At the DFT-HSE06 level, zircon ScVO4 (at 2 GPa) shows a lattice constant a of 6.745 Å, a lattice constant c of 6.080 Å, a density of 3.840 g/cm³, a mean distance to the nearest neighbour of 1.760 Å, a shortest distance from Sc to its first shell of neighbours of 2.121 Å and a longest distance from Sc to its first shell of neighbours of 2.352 Å. When ScVO4 (I41/amd) at ambient pressure is measured, a = 6.78, c = 6.12 Å (diffraction) and the density is 3600 kg/m³. According to DFT-r2SCAN, TiZrZn2 (P4/mmm) has an energy of formation of -0.3 eV per atom. At the DFT-r2SCAN level, Sc4SiSe3 (I4/mmm) (+2% uniaxial strain along [100]) shows a density of states within about 0.2 eV of the Fermi level of 0.419 states/eV per atom, an energy relative to the unstrained cell of 4.667 meV/atom and a uniaxial stress, positive in tension of 3.465 GPa. According to DFT-r2SCAN, HfTa3Nb2C3 (P3m1) has a density of 12.21 g/cm³, a mean distance to the nearest neighbour of 2.203 Å, a lattice constant a of 3.138 Å, a lattice constant c of 15.04 Å and a mean distance from the Hf site to its 3 nearest neighbours of 2.272 Å. According to PET-OMAD-S (machine-learned potential), BeZn5S3Te3 (P3m1) has an elastic constant C44 of 18.32 GPa, a Poisson's ratio (Hill average) of 0.307, a longitudinal speed of sound in a polycrystal of 4.361 km/s, a transverse speed of sound in a polycrystal of 2.299 km/s and an elastic Debye temperature of 271.0 K. At the DFT (LDA) level, AgIn2Sn (P4mm) shows a density of states within about 0.2 eV of the Fermi level of 0.415 states/eV per atom. According to optB88-vdW, CdIn2SiO6 (R-3) (remark: doubtful: it includes the strain energy of another functional's geometry) has an energy of formation of -1.9 eV per atom. At the DFT-r2SCAN level, SrPbF6 (R-3) shows an energy of formation of -2.9 eV per atom. At the HISS level, Sc2ZnAl3 (R-3m) (remark: without LO-TO splitting) shows a top optical phonon of 445 cm⁻¹. According to DFT-PBEsol, NiCd2Zn3O6 (R3) has a density of states within about 0.4 eV of the Fermi level of 0.169 states/eV per atom, a spin polarisation near the Fermi level of -85.77 % and a largest spin moment on one atom of 1.504 μB. According to DFT-PBEsol, SrPdH6 (R-3m) (remark: without LO-TO splitting) has a top optical phonon of 1973 cm⁻¹. At the DFT-r2SCAN level, Hf2AgCu (P4mm) shows a lattice constant a of 3.337 Å, a lattice constant c of 6.472 Å, a density of 12.18 g/cm³ and a mean distance to the nearest neighbour of 2.790 Å.